Calculated properties

Crystal	Space group	Case	Method	Remark	Calculated direct gap Eg,dir [eV]	expt.
ordered Ga0.5Al0.5Sb	P3m1	-	DFT-PBE	-	0.197	-
ScGaN2	P3m1	-	DFT-HSE06	-	3.736	-
cubic SbRb3	-	-	PBE+D3(BJ)	-	0.803	band gap 1.0 eV (cubic, Li3Bi type, p-type)
SiO2	P6222	+3.6% shear strain between [0001] and [11-20]	HSE06@PBE	-	7.618	unstrained SiO2 (P42/mnm): optical gap 8.75 eV (single crystal, 290 K, optical absorption threshold)
M'-yttrium orthotantalate	-	-	DFT-HSE06	-	6.021	YTaO4 (C2/c): optical gap 5.0 eV (single crystal, absorption edge from Tauc plots of polarized transmittance)
2H-WSSe	P63mc	-	r²SCAN+rVV10	-	1.760	WSSe (alloy, P63/mmc): optical gap 1.77 eV (1 layer, micro-photoluminescence peak)
ScB2N3	C2/m	on the lattice of AlB2N3	HSEsol	-	2.830	-
AlB5N6	R3	-	HSE06@PBE	-	7.046	-
tin(IV) sulfide	I-42d	-	DFT-PBEsol	-	1.707	SnS2 (CdI2 type, P-3m1): smallest direct gap 2.88 eV (single crystal, forbidden direct transitions, optical absorption)
BaTiO3	Amm2	+4.5% uniaxial strain along [100], other dimensions held	DFT (LDA)	-	2.676	unstrained BaTiO3 (tetragonal, P4mm): smallest direct gap 3.05 eV (single crystal, 298 K, from k^2 extrapolation, optical absorption edge)
Zn5CdO6	Cm	-	DFT-PBE	-	0.449	-
Ti2LuCsO6	Amm2	under 6 GPa	mBJ	-	3.607	-
GaInSc3N5	Cm	ε_biax = +1.2% in the (001) plane	DFT-PBE	-	1.411	-
ZrSi3O8	R3m	-	revPBE	-	4.672	-
MgZnO2	Cm	+1.5% uniaxial strain along [100]	DFT-PBE	-	1.866	MgZnO2 (alloy, P63mc): band gap 4.5 eV (film)
InScZnO4	R3m	-1.5% uniaxial strain along [1-100]	DFT-PBEsol	-	1.760	-
silver(I) carbonate	C2/c	-	DFT-HSE06	-	3.103	-
Na2BiSbO6	R3	+0.5% biaxial strain in the (0001) plane	DFT-r2SCAN	-	2.191	-
B2NP	P-6m2	-	DFT-HSE06	-	0.816	-
LaCaNaCl6	P312	-	HSE06@PBE	doubtful	8.110	-
GaScY2N4	Cm	-	LDA (VWN)	-	1.229	-
LaH2Cl	P6/mmm	-	DFT (LDA)	-	2.248	-
AlGa2ScO6	R3	with the lattice vectors of ScIn2AlO6	DFT-PBEsol	-	2.824	-
MoWSe3Te	-	ultrathin sheet, uniaxial ΔL/L0 = +0.75% along the in-plane direction orthogonal to a shortest lattice vector	DFT-PBEsol	-	1.348	-
ZrHfO4	I-4m2	-	LDA (VWN)	-	4.188	-
fluorite hafnium dioxide	-	under 4 GPa	DFT-PBEsol	-	3.820	HfO2 (phase not stated) at ambient pressure: smallest direct gap 5.9 eV
CaH4ZnO4	-	ultrathin sheet, -1% in-plane biaxial strain	rev-vdW-DF2	-	3.453	-
rock-salt calcium sulphide	-	-	PBE0	-	5.063	smallest direct gap 5.3 eV
rutile germanium oxide	-	+2.25% shear, axes [110] and [001]	DFT (LDA)	-	1.317	unstrained GeO2 (rutile, P42/mnm): band gap 4.68 eV (10 K, optical absorption)
YAgCs2Cl6	Fm-3m	ε_biax = -1% in the (001) plane	DFT-PBEsol	-	3.932	-
diamond cubic Si	Fd-3m	-	DFT-PBE	-	2.557	smallest direct gap 3.4 eV (298 K, at Γ)
BiSbS3	C2/m	-	HSEsol	-	1.032	-